O6Si2Zr in C2/c was studied in HSE06, where its theoretical least direct gap equals 6.88 eV.

Within HSE06, AlBeNO3Si in P6_3/m is found to have a theoretical least direct gap of 6.61 eV.

Measurements on AlN (4H, P63mc) find a band gap of 5.9 eV (film, 298 K, approximate value, epitaxial layer on 4H-SiC, reflectance spectra). 4H-aluminum nitride in P6_3mc was studied in HSE06, where its theoretical least direct gap equals 5.57 eV.

Si2SbAs3 in Pbam was studied in r2SCAN+rVV10, where its theoretical least direct gap equals 1.29 eV.

Ag2Se3Zn2 in I-4m2 was studied in HSE06, where its theoretical least direct gap equals 0.78 eV.

When AlGa2N3 (alloy, P63mc) is measured, the band gap is 4.09 eV (film, photoluminescence peak). AlGa2N3 in Imm2 was studied in HSE06, where its theoretical least direct gap equals 3.77 eV, its theoretical band gap with spin-orbit coupling equals 3.77 eV, its density equals 5.23 g/cm³ and its energy above competing phases equals 15 meV/atom.

barium aluminum niobate in Fm-3m was studied in HSE06, where its theoretical least direct gap equals 4.60 eV, its theoretical band gap with spin-orbit coupling equals 4.57 eV, its density equals 6.48 g/cm³ and its energy above competing phases equals 29 meV/atom.

Within HSE06, GeKSb in Pnma is found to have a theoretical least direct gap of 1.65 eV.

When MgNb2O6 (Pbcn) is measured, the optical gap is 4.2 eV (single crystal, 15 K, optical absorption edge) and the density is 5.04 g/cm³ (columbite). Within HSE06, columbite magnesium niobate is found to have a theoretical least direct gap of 5.30 eV, a density of 5.00 g/cm³ and an energy above competing phases of -44 meV/atom.

Within HSE06, Mg2O3Zn in P-3m1 is found to have a theoretical least direct gap of 5.08 eV, a density of 4.75 g/cm³ and an energy above competing phases of 43 meV/atom.

AgAl4Ga3S12Tl2 in P1 was studied in HSE06, where its theoretical least direct gap equals 2.93 eV.

Within HSE06, KAgS in Pnma is found to have a theoretical least direct gap of 3.31 eV and a theoretical band gap with spin-orbit coupling of 3.23 eV.

Within HSE06, Cd4SeS3 in Pmn21 is found to have a theoretical least direct gap of 2.00 eV, a theoretical band gap with spin-orbit coupling of 1.95 eV, a density of 4.93 g/cm³ and an energy above competing phases of 3 meV/atom.

NaAgIn2S4 in Imma was studied in r2SCAN, where its theoretical least direct gap equals 0.38 eV.

As2Mg2Pb in P-3m1 was studied in r2SCAN+rVV10, where its theoretical least direct gap equals 0.80 eV.

Within r2SCAN+U, NbO8V3 in Cm is found to have a theoretical least direct gap of 1.14 eV.

Within r2SCAN, Cs2CuNbTe4 in Pbcm is found to have a theoretical least direct gap of 1.09 eV.

Within HSE06, CuNa2Sb in Cmcm is found to have a theoretical least direct gap of 1.26 eV.

BrClCsInO4W in P-1 was studied in HSE06, where its theoretical least direct gap equals 4.75 eV, its theoretical band gap with spin-orbit coupling equals 4.63 eV, its density equals 4.61 g/cm³ and its energy above competing phases equals 46 meV/atom.

Within HSE06, NaSiP3 in P-421m is found to have a theoretical least direct gap of 1.57 eV, a density of 2.29 g/cm³ and an energy above competing phases of 61 meV/atom.

Within HSE06, cadmium perrhenate in P-3m1 is found to have a theoretical least direct gap of 5.56 eV.

Experimentally, Al2Mg3N4 (hexagonal) has a density of 3.05 g/cm³. Al2Mg3N4 in P-3m1 was studied in HSE06, where its theoretical least direct gap equals 2.93 eV, its density equals 3.06 g/cm³ and its energy above competing phases equals 185 meV/atom.

Within HSE06, CaSnTe2 in C2/m is found to have a theoretical least direct gap of 1.33 eV and a theoretical band gap with spin-orbit coupling of 1.10 eV.

Measurements on ZrO2 (monoclinic, P21/c) find a smallest direct gap of 5.3 eV (electron energy loss spectroscopy). Within HSE06, zirconia in Pbcn is found to have a theoretical least direct gap of 5.96 eV.